First-principles data

Task: estimate the PET-OMAD-S (machine-learned potential) result for Ba2Bi (I4/mmm, no. 139).
Answer: V/N 43.2 Å³/atom

Task: estimate the DFT-PBE result for NbMoN2 (P-3m1).
Answer: V/N 10.5 Å³/atom

Task: estimate the DFT-PBE result for Cs2RbBr3 (I4/mmm, no. 139).
Answer: V/N 48.2 Å³/atom

Q: What does DFT-PBE give for LuRh3Ni3P4 (P-6m2)?
A: The V/N is 13.4 Å³/atom.

Q: What does SevenNet-l3i5 (machine-learned potential) give for Sr2ZrTiO6 (P4mm, no. 99)?
A: The V/N is 13.7 Å³/atom.

Task: estimate the MEAM (force field) result for Mn (P4132, no. 213).
Answer: V/N 12.6 Å³/atom
As measured, Mn (I-43m) has a volume of 12.20 Å³/atom (diffraction).

Q: What does DFT-PBEsol give for WTiO4 (Pmmm, no. 47) (under biaxial strain of -1.5% in the (100) plane)?
A: The V/N is 10.6 Å³/atom.

Task: estimate the PBE+D3(BJ) result for ordered In0.5Al0.5N (P3m1, no. 156) (pressure: 10 GPa).
Answer: V/N 12.3 Å³/atom